crystal  symmetry  case  expt.  theory  remark  computed Eg (direct) [eV]
SnS2  -  isolated sheet, +1.5% biaxial strain in its plane  -  PBE+D3(BJ)  -  1.828
LaYSc2O6  P-3m1, No. 164  -  -  DFT (PBE)  -  3.229
InGa3Se2S2  P3m1, No. 156  -  -  PBE+D3(BJ)  -  0.939
Al2TaNbS8  C2, No. 5  +1.5% biaxial strain in the (001) plane  -  RPBE  -  1.482
AlB3N4  Pmm2, No. 25  at 3 GPa  -  HSE06@PBE  -  3.980
ordered ZnS0.875Se0.125  P3m1, No. 156  -  -  GLLB-SC  -  2.664
ordered Hf0.5Zr0.5O2  P-4m2, No. 115  -  -  PW91  -  4.385
YSc3GaN5  R3m  on the lattice of YSc3InN5  -  WC  -  1.221
Pb2AlNbO6  Pmm2, No. 25  on the lattice of Pb2ScNbO6  -  DFT (LDA)  -  2.212
BiSbTe3  -  isolated sheet  -  hybrid DFT (HSE06)  -  1.334
GeHf2N4  Pm, No. 6  -  -  TPSS  -  1.383
cubic perovskite MgSnO3  -  -  -  PBE0@PBE  -  4.415
KNbO3  Amm2, No. 38  +4.5% shear strain between [001] and [010]  -  PBE0@PBE  -  5.288
La2PbSnO6  R-3, No. 148  +2% biaxial strain in the (0001) plane  -  DFT (PBE)  -  2.756
In2GaAlS6  P-6m2  -  -  HSE06@PBE  -  1.320
CdAl2Te4  Fd-3m  -  -  revPBE  -  0.822
InGa3O6  Cm  +0.5% biaxial strain in the (010) plane  In0.5Ga1.5O3 (alloy, monoclinic beta-Ga2O3 type (dominant), C2/m): band gap = 4.55 eV (film)  HSE06@PBE  -  3.437
high-temperature tetragonal NbPO5  -  -2% biaxial strain in the (001) plane  -  HSE06@PBE  -  5.753
InGaO3  Cm  -  InGaO3 (β-Ga2O3 type, C2/m): band gap = 3.3 eV (approximate)  HSE06+D4  -  3.173
Al4PAs2Sb  Pm, No. 6  -0.75% biaxial strain in the (010) plane  -  HSE06@PBE  -  1.548
SnPtS4  P2/m, No. 10  -0.75% biaxial strain in the (001) plane  -  HSE06@PBE  -  1.646
Li2VNbO6  R3  on the lattice of Li2TaNbO6  -  DFT (PBE)  -  2.682
LiAsO3  R-3c  -  -  GW (G0W0@PBE)  -  4.476
GeBi2Sb2Se7  P3m1, No. 156  -  -  DFT (LDA)  doubtful: the gap is so narrow that the bands may be crossed or inverted  0.069
NaTa3O8  Pmmn, No. 59  -2.4% uniaxial strain along [010]  -  DFT (PBEsol)  -  3.104
ordered Ga0.5Al0.5N  P3m1, No. 156  +0.5% biaxial strain in the (0001) plane  -  GW (G0W0@PBE)  -  4.107
MgZn2O3  P-3m1, No. 164  at 12 GPa  MgZn2O3 (alloy, P63mc): band gap = 3.99 eV (film, optical transmission)  HSEsol  -  3.822
zinc-blende SiGe  F-43m  -  -  hybrid DFT (HSE06)  -  2.179
HfZr3O8  Pmm2  -1.6% biaxial strain in the (100) plane  -  HSE06@PBE  -  6.172
CdI2-type MgI2  P-3m1  -1% biaxial strain in the (0001) plane  -  PBE+D3(BJ)  -  3.829
2H-ZnS  -  -  band gap = 3.91 eV (2H, 2 K, gap at Gamma)  GW (G0W0@PBE)  -  3.164
HfZrSnSe6  P3m1, No. 156  -  -  PBE+D3(BJ)  -  0.893